- BaAgBr3 (Cmcm): r2SCAN, of the electrons alone, at long wavelengths birefringence 0.067, refractive index 1.994
- AlSb: r2SCAN, of the electrons alone, at long wavelengths birefringence 0.000, refractive index 3.186 [expt.: refractive index 3.2 (optical region)]
- GaN: r2SCAN, of the electrons alone, at long wavelengths birefringence 0.035, refractive index 2.323 [expt.: refractive index 2.33 (hexagonal, at 1240 nm, at 1 eV)]
- NaIn(CO3)2 (C2/c): HSE06, of the electrons alone, at long wavelengths birefringence 0.184, refractive index 1.617
- orthorhombic YSBr (Pmmn): r2SCAN, of the electrons alone, at long wavelengths birefringence 0.240, refractive index 2.078
- rhombohedral BiSbTeS$_2$ (R3m): r2SCAN, of the electrons alone, at long wavelengths birefringence 1.112, refractive index 4.140
- hexagonal MoSe$_2$ (P6$_3$/mmc): HSE06+D3, of the electrons alone, at long wavelengths birefringence 1.112, refractive index 3.650 [expt.: size of the birefringence 1.44 (layered, uniaxial, at 1550 nm, optically negative, spectroscopic ellipsometry), refractive index 4.93 (2H, at 590 nm, Kramers-Kronig reflectivity)]
- rhombohedral ZrNF (R$\bar{3}$m): r2SCAN, of the electrons alone, at long wavelengths birefringence 0.555, refractive index 2.164
- tetragonal CaCuF$_4$ (I4/mcm): PBEsol+U, of the electrons alone, at long wavelengths birefringence 0.040, refractive index 1.596
- tetragonal Pb$_3$IBrF$_4$ (I4mm): r2SCAN, of the electrons alone, at long wavelengths birefringence 0.244, refractive index 2.170
- Li2BeF4 (Cmcm): r2SCAN, of the electrons alone, at long wavelengths birefringence 0.004, refractive index 1.389 [expt.: Li2BeF4 (rhombohedral, R-3): size of the birefringence 0.006, refractive index 1.3]
- trigonal Cs$_2$PbF$_6$ (P$\bar{3}$m1): HSE06, of the electrons alone, at long wavelengths birefringence 0.024, refractive index 1.480
- monoclinic Tl$_2$ThSnTe$_4$ (P2/c): r2SCAN, of the electrons alone, at long wavelengths birefringence 0.211, refractive index 3.510
- monoclinic ZnC$_2$N$_3$ (C2/m): r2SCAN, of the electrons alone, at long wavelengths birefringence 0.538, refractive index 1.769
- orthorhombic TiOCl$_2$ (Imm2): r2SCAN, of the electrons alone birefringence 0.329, refractive index 2.042
- monoclinic NaAlS$_2$ (C2/c): r2SCAN, of the electrons alone, at long wavelengths birefringence 0.048, refractive index 1.974
- monoclinic Hf$_2$GeN$_2$I$_4$ (Pm): r2SCAN, of the electrons alone birefringence 0.486, refractive index 2.431
- tetragonal MgTa$_2$O$_6$ (P4$_2$/mnm): HSE06, of the electrons alone, at long wavelengths birefringence 0.090, refractive index 2.087 [expt.: refractive index 2.07 (in the basal plane, direct focusing in a polarizing microscope)]
- triclinic BiBeF$_5$ (P1): r2SCAN, of the electrons alone, at long wavelengths birefringence 0.080, refractive index 1.623
- PbLa2S4 (P2221): r2SCAN, of the electrons alone, at long wavelengths birefringence 0.059, refractive index 2.928
- tetragonal Ag$_2$BiInTe$_4$ (I$\bar{4}$2m): r2SCAN, of the electrons alone, at long wavelengths birefringence 0.100, refractive index 3.221
- trigonal NaLi$_3$I$_4$ (P3m1): r2SCAN, of the electrons alone, at long wavelengths birefringence 0.006, refractive index 1.752
- triclinic SbI$_3$Cl$_8$ (P$\bar{1}$): r2SCAN, of the electrons alone birefringence 0.494, refractive index 2.002
- orthorhombic InOBr (Pmmn): r2SCAN, of the electrons alone birefringence 0.205, refractive index 1.962